{"compound": "Ga4BP4Sb", "space_group": "R3m", "system": "external pressure of 9 GPa", "method": "PET-OMAD-S (machine-learned potential)", "lowest optical phonon at the zone centre (negative if imaginary) [cm⁻¹]": 25.50}
{"compound": "Sr2BN2Cl", "space_group": "R-3m", "method": "PET-OMat-S (machine-learned potential)", "volume [Å³ per atom]": 21.2, "experiment": "Sr2BN2Cl (Pnma): volume = 19.73 Å³/atom (diffraction)"}